formula  space group  system  method  result  expt.
trigonal HgSe  P3₂21, #154  uniaxial strain ε = -1.5% along [1-100]  DFT-PBEsol  strain energy 0.555 meV/atom; stress along the uniaxial loading direction (positive for tension) -0.474 GPa  -
hexagonal Sr₂AuGa₃  P-6m2, #187  -  DFT-HSE06  calculated bandgap energy 0.00 eV  -
orthorhombic RuP₄  C222₁, #20  -  DFT-r2SCAN  formation energy from the elements -0.49 eV atom⁻¹  -
tetragonal Na₂UO₄  I4/mmm, #139  -  DFT-r2SCAN  frequency of the lowest Γ-point optical mode (negative values denote imaginary frequencies) -47.66 cm-1; orientationally averaged electronic relative permittivity ε_r,∞ 3.568; direction-averaged n(0) 1.889; Δn (n_e − n_o) -0.263  -
monoclinic HfSn₂PtS₈  C2/m, #12  -  DFT-PBEsol  atomic volume 22.2 Å³/atom  -
hexagonal LaCu₂Ag₃  P6/mmm, #191  in the LaPt₂Ag₃ lattice  OFR2  density of states within about 0.2 eV of the Fermi energy 0.524 states/eV per atom  -
Pt2Mo-type VNi2  Immm  +2% uniaxial strain along [001]  DFT-r2SCAN  atomic volume 11.2 Å³/atom  unstrained VNi2 (Immm): volume 11.57 Å³/atom (diffraction)
monoclinic In₂S₃  C2/m, #12  in the Sn₂S₃ lattice  r2SCAN+rVV10  mean nearest-neighbour (NN) spacing 2.589 Å; average nearest-neighbor distance at the 6-coordinate In site 2.685 Å  -